Mg2NiZn (space group Fm-3m) by optPBE-vdW -> lowest Γ-point phonon frequency excluding acoustic modes (imaginary reported as negative) 93.63 cm⁻¹
Mg2In (space group I4/mmm) by rSCAN -> avg. Fermi velocity vF 11.98 10⁵ m/s
calcium indium oxide CaIn2O4 (space group Cmcm, no. 63), (100) biaxial strain, ε∥ = +1.5%, ε⊥ = 0 by r2SCANh -> calculated Eg 3.0 eV [observed: unstrained CaIn2O4 (Pnma): band gap = 3.2 eV (powder, approximate, RuO2-loaded photocatalyst)]
intermetallic TiCuAl2 (space group P4/mmm, no. 123) by DFT (PBEsol) -> lowest Γ-point phonon frequency excluding acoustic modes (imaginary reported as negative) 161.7 cm⁻¹, basal-plane ρe-ph at 300 K 13.23 micro-ohm cm, phonon-limited electrical resistivity ρc at 300 K 8.566 micro-ohm cm, electron-phonon coupling strength λ 0.190, electron mean free path at 300 K 12.75 nm
intermetallic VRuPtPd (space group Pmmm, no. 47) by SCAN (remark: doubtful: it includes the strain energy of another functional's geometry) -> formation enthalpy -0.4 eV atom⁻¹
intermetallic LaCu2Au (space group P4/mmm, no. 123) by hybrid DFT (HSE06) (remark: without LO-TO splitting) -> highest-frequency Γ mode without LO–TO splitting 139 cm⁻¹
Rb2ThAu2Te4 (space group C2/m) by DFT (PBEsol) -> formation enthalpy -0.8 eV atom⁻¹
Ti6Nb3NiPd2 (space group Cmmm), +2.25% shear strain between [100] and [001] by DFT (r2SCAN) -> calculated Eg 0.0 eV
cesium potassium thallium oxide CsKTl2O2 (space group Cm, no. 8) by DFT (r2SCAN) (remark: without LO-TO splitting) -> highest-frequency Γ mode without LO–TO splitting 371 cm⁻¹
Ca3S5SeZn3 (space group P3m1, no. 156) by PET-OMAD-S (machine-learned potential) -> lowest Γ-point phonon frequency excluding acoustic modes (imaginary reported as negative) -33.81 cm⁻¹
potassium lithium thorium oxide K2Li2ThO4 (space group C2/m, no. 12) by HLE16 (remark: doubtful) -> effective mass of electrons 9.04 m_e
GeSbZr (space group P4/nmm, no. 129) by OFR2 -> volume 21 Å³ per atom
intermetallic V3Mo2 (space group R-3m, no. 166), pressurized to 6 GPa by hybrid DFT (HSE06) -> lowest Γ-point phonon frequency excluding acoustic modes (imaginary reported as negative) 214.5 cm⁻¹
intermetallic MgScCu2 (space group Fm-3m, no. 225) by DFT (PBEsol) (remark: without LO-TO splitting) -> highest-frequency Γ mode without LO–TO splitting 278 cm⁻¹
Mg5Se2Te3 (space group I-4m2, no. 119) by DFT (PBEsol) -> elastic stiffness coefficient c33 46.13 GPa, elastic stiffness coefficient c44 17.68 GPa, Voigt-Reuss-Hill Poisson ratio ν_VRH 0.359, polycrystalline longitudinal sound velocity 3.956 km s⁻¹, speed of sound (shear waves, polycrystal) 1.854 km s⁻¹, Debye temperature from elastic constants 199.4 K
In3BP3Sb (space group P3m1) by N12 -> formation enthalpy 0.3 eV atom⁻¹
Au3Cu5 (space group Cmmm), at 9 GPa by r2SCAN+SOC -> volume 13 Å³ per atom
AlAsIn3Sb3 (space group Cm, no. 8) by DFT (PBEsol) -> volume 31 Å³ per atom
hexagonal La2O3 (space group P-3m1, no. 164), uniaxial strain ε = +0.75% along [1-100] by mBEEF -> volume 16 Å³ per atom [observed: unstrained La2O3 (Ia-3): volume = 18.62 Å³/atom (diffraction)]
lithium lanthanum scandium telluride Li2LaScTe4 (space group P2/m, no. 10) by mTASK -> directional harmonic mean hole mass ⟨1/mh*⟩⁻¹ 0.567 m_e
lithium gold bromide Li2AuBr (space group Fm-3m, no. 225) by vdW-DF-cx -> formation enthalpy -0.8 eV atom⁻¹
tungsten carbide W3C2 (space group R-3c, no. 167) by DFT (r2SCAN) -> formation enthalpy 0.1 eV atom⁻¹
intermetallic VPd2Cu (space group P4/mmm, no. 123) by LAK (remark: doubtful: it includes the strain energy of another functional's geometry) -> formation enthalpy -0.1 eV atom⁻¹
intermetallic W3Ir (space group Pm-3n, no. 223) by DFT (LDA) -> lowest Γ-point phonon frequency excluding acoustic modes (imaginary reported as negative) 89.76 cm⁻¹
CsSnH (space group Ama2), +2.25% shear strain between [010] and [100] by DFT (r2SCAN) (remark: without LO-TO splitting) -> highest-frequency Γ mode without LO–TO splitting 1568 cm⁻¹
titanium vanadium tantalum carbide TiV2TaC4 (space group Pmm2, no. 25) by hybrid DFT (HSE06) -> formation enthalpy -0.7 eV atom⁻¹
intermetallic ScAg2Ga (space group P4/mmm, no. 123), constrained to the ScPd2Ga lattice by TM -> density of states within about 0.2 eV of the Fermi energy 0.410 states/eV per atom, avg. Fermi velocity vF 5.516 10⁵ m/s
zirconium niobium tin antimonide ZrNbSn2Sb2 (space group P4mm, no. 99) by DFT (r2SCAN) (remark: without LO-TO splitting) -> highest-frequency Γ mode without LO–TO splitting 218 cm⁻¹
manganese rhodium cobalt silicide MnRhCoSi (space group F-43m, no. 216) by DFT (r2SCAN) -> calculated Eg 0.0 eV
intermetallic Mn3Ni2 (space group P4/mmm, no. 123) by PET-OMat-S (machine-learned potential) (remark: doubtful: it relaxed to a cell whose proportions differ from the given one's by over 8%) -> bulk modulus B0 124 GPa
intermetallic CrCo2Ga (space group I4/mmm, no. 139) by DFT (r2SCAN) (remark: doubtful: two programs disagree under PBEsol) -> calculated density 8.714 g/cc
Nb (space group Fddd, no. 70) by PET-MAD-S 1.6 (machine-learned potential) (remark: without LO-TO splitting) -> highest-frequency Γ mode without LO–TO splitting 196 cm⁻¹